Crystal; Symmetry; Case; experiment; Method; Remark; Result
amorphous Al2O3 with 7.2 OH per nm²; -; "reaction O-[C3H9Si]* + MoOF4 → O-MoOF3* + [C3H9Si]F at a full inhibitor layer of (dimethylamino)trimethylsilane (bound by SiMe3(NMe2) + H* → SiC3H9* + C2H7N; 2.7 per nm²), 1.11 nm² cell"; -; HSE06-D3(BJ)//r2SCAN+rVV10; "not checked against measurements; an unconfirmed saddle; one patch of a glass that a learned potential made; the slab has a lower form"; "transition-state energy (relative to the separated reactants) 0.35 eV; activation barrier (from the adsorbed state) 1.07 eV"
intermediate in the aqueous cleavage of the Ga-As bond of Ga(OH)2(H2O)-AsH2 (a cluster model of GaAs) by acid hydrolysis with H3O⁺; -; "6 further explicit waters, etchant at 1 mol/L, hydrolysis; at this point: with the bond whole and no new group other than water on the metal"; -; ωB97M-V/SMD//B3LYP-D4; -; "Ga-As Wiberg bond order (bond to the leaving group) 0.48; intrinsic atomic orbital charge on the central Ga 1.23 e; intrinsic atomic orbital charge on the leaving As 0.31 e"
α-cristobalite SiO2(101) surface with 4.9 single silanol groups per nm²; -; "band of the rock of CH2 bonded to C and Si (the lower in wavenumber of 2 such; one mode per cell) at the reacting site after the step O-H* + Si(nPr)(OMe)3 → O-Si(nPr)(OMe)2* + MeOH, 1.6 nm² cell"; -; r2SCAN+rVV10; "such values missed their lab check in r2SCAN+rVV10; the product may have lower forms"; harmonic wavenumber 711 cm-1
melt-quenched amorphous InGaZnO4 (quench rate 3 K/ps); -; "O atom (bonded to 1 Ga and 3 Zn; 2.94 Å from the defect) at interstitial H (charge -1; as H on metal; nearest metals Zn at 1.8 Å, Zn at 2.0 Å, Ga at 2.0 Å, Ga at 2.8 Å and Zn at 3.1 Å)"; -; LAK on r2SCAN geometries; "such values missed their lab check; a learned potential made the glass; usually not the lowest form at this charge"; quadrupole coupling C_Q of ¹⁷O -3.01 MHz
Ge(100)-(2×1), with one H on each dimer atom; -; "band of the Ge-Si stretch of Si bonded to three C and Ge (mixed with the motion of the slab's own bonds; one mode per cell) at the reacting site after the step Ge-H* + SiMe3(NMe2) → Ge-SiMe3* + HNMe2, 1.3 nm² cell"; -; rev-vdW-DF2; "not checked against measurements; the product may have lower forms"; infrared intensity (per cell, field normal to the surface) 2.8 km/mol
substitutional P impurity at a lattice site 1.4 Å beneath the (100) surface of Mo; -; -; -; BEEF-vdW on rescaled rev-vdW-DF2 geometries; the same calculation in rev-vdW-DF2 missed its lab check on pure metals; "substitution energy (P taken from gaseous PH3 minus 3/2 H2, Mo returned to solid Mo) -0.28 eV; segregation energy (from the like site 4.6 Å deep, negative if this site is favored) -0.60 eV"
bare W(110) versus amorphous Si3N4 with 4.3 NH2 and 4.3 NH per nm²; -; "initial uptake of tetrakis(dimethylamido)molybdenum after the inhibitor acetylacetone (enol) (100 Pa; a layer with a one-molecule gap in each cell wherever it stays), precursor at 10 Pa"; -; transition-state theory on rev-vdW-DF2//r2SCAN+rVV10 (no better than guessing on published processes); "this method missed its lab check on sticking probabilities; first steps on ideal surfaces, not a film's selectivity; one patch of a glass that a learned potential made; the reference surface relaxed to a lower form; the slab has a lower form; this approach missed its lab check on selectivity; uptake on W(110) may be too high"; "log10 of the uptake rate on W(110) over that on Si3N4 (150 °C) 1.4; log10 of the uptake rate on W(110) over that on Si3N4 (250 °C) 0.5; log10 of the uptake rate on W(110) over that on Si3N4 (350 °C) -0.1"
gaseous SiN; -; name: silicon mononitride; -; B2GP-PLYP-D3(BJ)//ωB97X-D3(BJ); -; "adiabatic ionization energy 9.84 eV; adiabatic electron affinity 3.15 eV"
periclase (MgO); -; point defect Sc_Mg, in its lowest form at each charge; -; HSE06 hybrid DFT; not checked against measurements; isotropic principal value of the elastic dipole (positive if it expands the crystal) (charge +1, Fermi level at the valence band top) 4.6 eV
a 6-atom Cu cluster on hydroxylated monoclinic HfO2(-111), with 2.3 terminal OH and 2.3 bridging OH per nm²; -; unreacted with the surface; -; rev-vdW-DF2; the same calculation in r2SCAN+rVV10 missed its lab check; energy of the heaped or upright form less the flat-lying form -0.05 eV
amorphous Si3N4 with 4.3 NH2 and 4.3 NH per nm²; -; "reaction ethanedithiol → C2H5S2* + H* (by S-H scission, opening one of the surface's Si-N bonds; ethanedithiol = 1,2-ethanedithiol), 1.16 nm² cell"; -; optB88-vdW//r2SCAN+rVV10; "r2SCAN+rVV10 missed its lab check on barriers; a lower path may exist; its edge-sharing tetrahedra may be unusually reactive; one patch of a glass that a learned potential made; the slab has a lower form"; "activation barrier (from the adsorbed state) 0.60 eV; transition-state energy (relative to the separated reactants) -0.29 eV"
bare Cu(111); -; "surface Cu atom (bonded to 9 Cu, and to Zr of the adsorbate; 0.3 Å below the adsorbate-free surface's top heavy atom) beside intact adsorbed ZrCl4, coverage 1.14 per nm²"; -; r2SCAN+rVV10; -; "shortest bond length Cu-Cu 2.35 Å; longest bond length Cu-Cu 2.55 Å; bond length Cu-Zr (to the adsorbate) 2.43 Å"
otherwise H-covered Si(001)-2×1; -; reaction Si2H6(g) → SiH3* + SiH3* (dissociative adsorption) at neighbouring atoms of two dimers in one row (bare Si and bare Si), 2.36 nm² cell; -; transition-state theory on HSE06-D3(BJ)//r2SCAN+rVV10; r2SCAN+rVV10 missed its lab check on barriers; "log10 of the rate constant of crossing the barrier in s⁻¹ (from the adsorbed state, 800 °C) 10.3; log10 of the rate constant of crossing the barrier in s⁻¹ (from the adsorbed state, 1000 °C) 10.5"
TiN(001)/m-ZrO2(010)/TiN(001) (+5.5 O/nm²); -; "O atom (bonded to 1 H at 1.02 Å, 1 Ti at 2.02 Å and 1 Zr at 2.06 Å; bonded to the added H; 2.0 Å into the monoclinic ZrO2(010) from the electrode's outer plane) at H on O's site (2.0 Å into the monoclinic ZrO2(010) from the electrode's outer plane) in a stack"; -; PBEsol ΔSCF on r2SCAN geometries; "atoms' shifts narrowly missed their lab check; one small model of the interface; includes a wider rearrangement of the stack; atoms move off their sites"; "core-level O 1s binding-energy shift (relative to the same atom without the defect) 1.10 eV; initial-state part of the O 1s shift (relative to the same atom without the defect) 0.37 eV; final-state (screening) part of the O 1s shift (relative to the same atom without the defect) 0.73 eV"
SiH3CH2CHCH2 adsorbed on the (010) surface of NiSi with mixed Ni/Si termination (lattice parameters b < a < c); -; -; -; rev-vdW-DF2; -; "zero-point energy change on adsorption 0.01 eV; net Bader charge on the adsorbate -1.19 e; work function change on adsorption (one adsorbate per 1.16 nm²) -0.51 eV; highest harmonic wavenumber of the adsorbate 2988 cm-1"
cation-anion co-doped m-ZrO2 (P21/c), Ga on 6.25% of cation sites, F on 3.12% of anion sites; -; stress-free, one quasi-random Zr30Ga2O62F2 cell; -; r2SCAN meta-GGA; not checked against measurements; energy relative to the polar Pca21 phase -41.5 meV per formula unit
dissociation of CH4S into H⁺ and CH3S⁻ in aqueous solution; -; ligand, in any protonation state: methanethiolate; -; r2SCAN-D4/SMD//B3LYP-D4 with 12 explicit outer waters; "the method's mean absolute error on like measurements is 2.0 log units; a structure keeps a stray imaginary mode"; pKa at 25 °C 7.6
TiO2 (rutile); -; (110) film clamped to the lattice of IrO2, space group Cmm2; -; DD-PBE0 on r2SCAN+rVV10 geometries; not checked against measurements; calculated band gap 3.4 eV
face-centered cubic Al(111) with randomly deposited, annealed Cl at an areal density of 3.6 atoms/nm²; -; mean of 2 samples, 111 Å² surface cell; -; r2SCAN meta-GGA; not checked against measurements; "fraction of reflected electrons that keep their in-plane wavevector 0.66; fraction of electrons reflected into another band 0.07"
uncovered (0001) face of ruthenium; -; "surface Ru atom (bonded to 9 Ru, and to C of the adsorbate; 0.1 Å above the adsorbate-free surface's top heavy atom) beside intact adsorbed CO, coverage 0.99 per nm²"; -; PBEsol ΔSCF on r2SCAN+rVV10 geometries; -; "core-level Ru 3d5/2 binding energy (from the Fermi level, calibrated to one measured line) 279.88 eV; core-level Ru 3d5/2 binding-energy shift (relative to the substrate's own line) -0.12 eV"
Al/Sc-terminated Al3Sc(111) with adsorbed ScCl3; -; -; -; rev-vdW-DF2; -; "shortest bond from adsorbate Sc to surface Al 2.86 Å; shortest bond from adsorbate Cl to surface Sc 2.60 Å; Sc-Cl bond length within the adsorbate 2.49 Å"
amorphous In-Ga-Zn-O (In:Ga:Zn = 2:1:1); -; "Zn atom (bonded to 4 O; 3.32 Å from the defect) at interstitial H (charge -1; as H on metal; nearest metals Zn at 1.7 Å, In at 2.0 Å, Ga at 2.7 Å, In at 3.2 Å and In at 3.3 Å)"; -; r2SCAN meta-GGA; "such values missed their lab check; a learned potential made the glass; usually not the lowest form at this charge"; "quadrupole coupling C_Q of ⁶⁷Zn 23.7 MHz; field-gradient asymmetry η 0.49"
excess In atom in non-crystalline TaN; -; relaxed from the largest voids, mean over sites; -; PBEsol on r2SCAN geometries; "the same calculation in r2SCAN missed its lab check; a learned potential made the glass; single hops understate the barrier to diffusion"; "barrier of the easiest single hop 3.64 eV; solution energy at the easiest hop's saddle (against bulk In) 5.14 eV"
dissociative electron attachment to gas-phase MgH(vinyl) yielding MgH⁻ and neutral C2H3; -; -; -; CCSD(T)//ωB97X-D3(BJ); not checked against measurements; thermochemical threshold energy at 0 K 2.23 eV
Cr adatom on a free-standing 1H-WSe2 monolayer with a nearest-neighbour Se divacancy in the top layer; -; where it lands from below; -; r2SCAN+rVV10; this method missed its lab check; height above the sheet's mid-plane -3.15 Å
isolated Li⁰–N⁰ atom pair; -; lowest electronic state found, spin-unrestricted; -; scalar-relativistic r2SCAN; -; "expectation value of S² (0.25 Å apart) 0.00; expectation value of S² (0.3 Å apart) 0.00; expectation value of S² (0.35 Å apart) 0.00; expectation value of S² (0.4 Å apart) 0.00; expectation value of S² (0.45 Å apart) 0.00; expectation value of S² (0.5 Å apart) 0.00"
CaAg; Cmcm; -; a = 4.08, b = 11.48, c = 4.65 Å (diffraction, on the paper's own axes); r2SCAN meta-GGA; -; "lattice constant a 4.091 Å; lattice constant b 11.3064 Å; lattice constant c 4.6327 Å"
third transition state in the aqueous cleavage of the Si-O bond of Si(OH)2F-OSi(OH)3 (a cluster model of SiO2) by acid hydrolysis with H3O⁺; -; "3 further explicit waters, etchant at 1 mol/L, associative path; at this point: H transfer"; -; B3LYP-D4/C-PCM; -; "Si-O distance (bond to the leaving group) 1.860 Å; magnitude of the imaginary frequency 497 cm-1"
4H-SiC; P63mc; P on Si's site next to interstitial O, in its lowest form at each charge; -; r2SCAN meta-GGA; not checked against measurements; "lowest principal value of the elastic dipole (positive if it expands the crystal) (charge -1, Fermi level at the valence band top) 7.3 eV; middle principal value of the elastic dipole (positive if it expands the crystal) (charge -1, Fermi level at the valence band top) 9.9 eV; highest principal value of the elastic dipole (positive if it expands the crystal) (charge -1, Fermi level at the valence band top) 14.2 eV"
oxo-transfer reaction CuCl + N2O → CuOCl + N2 in the gas phase; -; -; -; ωB97X-D3(BJ); -; "Hirshfeld charge on the Cu in the first reactant 0.42 e; N-O distance (reacting bond in the second reactant) 1.18 Å; N-O Mayer bond order (reacting bond in the second reactant) 1.74; Hirshfeld charge on the N at the reaction site in the second reactant 0.22 e"
electron ionization of gaseous C2F5CN with neutral loss of C2F5 to leave CN⁺ and 2 free electrons; -; parent molecule: pentafluoropropionitrile; -; PBE0-D3(BJ)//ωB97X-D3(BJ); -; thermochemical threshold energy at 0 K 18.65 eV
uncovered (111) face of iridium; -; "Cl atom (bonded to Ti, and to Ir of the surface; one of 3 alike) of intact adsorbed TiCl4, coverage 0.98 per nm²"; -; r2SCAN+rVV10; -; "bond length Cl-Ti 2.43 Å; bond length Cl-Ir (to the surface) 2.41 Å; height above the adsorbate-free surface's top heavy atom 2.5 Å"